First-principles data

Crystal & Symmetry & System & experiment & Theory & Remark & Calculated energy gap [eV] \\
\hline
K5PdAgO2 & P4/mmm & -1% uniaxial strain along [001] & - & GAM & - & 0.20 \\
BaBi2 intermetallic & Cmcm, #63 & - & - & r²SCAN & - & 0.00 \\
CsCl-type cesium bromide & Pm-3m, #221 & -1.6% biaxial strain in the (110) plane & unstrained CsBr (Pm-3m): band gap 7.3 eV & GW (G0W0@r2SCAN) & - & 6.99 \\
Cu2TiSe2Te & Imm2 & on the lattice of Cu2SnSe2Te & - & HSE06 & - & 1.12 \\
D8m pentavanadium trisilicide & - & - & band gap 0 eV (metallic, no gap) & r²SCAN & - & 0.00 \\
Ti2Zr2C3N & R-3m, #166 & - & - & HSE06 & - & 0.00 \\
lead tungsten oxide Pb3WO6 & Fm-3m, #225 & - & - & HSE03 & - & 0.90 \\
hafnium tungsten oxide HfWO5 & C2/m, #12 & Cm order with 71% unlike pairs & - & LAK & - & 2.41 \\
ThCr2Si2-type BaPd2As2 & I4/mmm & at 4.5 GPa & BaPd2As2 (I4/mmm) at ambient pressure: band gap 0 eV (a metal, no gap) & HSE12s & - & 0.00 \\
ordered Mo0.75W0.25O3 & Cm, #8 & +2% biaxial strain in the (001) plane & - & HSEsol & - & 3.24 \\
potassium zinc phosphide KZn4P3 & R-3m, #166 & - & - & r²SCAN & - & 0.76 \\
ordered Sn0.5Ge0.5Se0.5Te0.5 & Pm, #6 & -1.5% biaxial strain in the (001) plane & - & HSE06 & - & 0.54 \\
MgSn2Bi2 intermetallic & R-3m, #166 & - & - & PBEsol & - & 0.00 \\
calcium orthovanadate (Ca3V2O8) & C2/m, #12 & -0.75% uniaxial strain along [010] & unstrained Ca3V2O8 (R3c): optical gap 3.5 eV (fundamental absorption boundary, optical absorption) & evGW@r2SCAN & - & 6.99 \\
Mo3HfSe2Te6 & P3m1, #156 & - & - & HSE12 & - & 0.00 \\
Ag3Al5 & Pmmm & - & - & MS2 & - & 0.00 \\
CO2 & P42/mnm & started as P41212 & - & HSE06+D3 & - & 8.33 \\
AgCdGaTe2Se & Cc & +3% biaxial strain in the (100) plane, other dimensions held & - & PBEsol+D3 & doubtful: the gap is so narrow that the bands may be crossed or inverted & 0.04 \\
CoIr3 intermetallic & Pm-3m, #221 & -1.2% biaxial strain in the (001) plane & - & r2SCAN+rVV10 & - & 0.00 \\
barium lead titanium oxide Ba2Pb4TiO8 & I4/mmm, #139 & - & - & PBEsol & - & 0.55 \\
iron thallium selenide Fe2TlSe3 & Cmcm, #63 & on the lattice of Fe2TlS3 & - & r²SCAN & - & 0.00 \\
ordered Mg0.25Zn0.25Hg0.5Te & I-42m, #121 & +3% biaxial strain in the (001) plane & - & HSE06 & - & 1.04 \\
Hf5Zn4Al & P4/mmm & - & - & HSE06 & - & 0.00 \\
lanthanum yttrium lutetium oxide LaYLu2O6 & P4/mmm, #123 & - & - & r²SCAN & - & 1.48 \\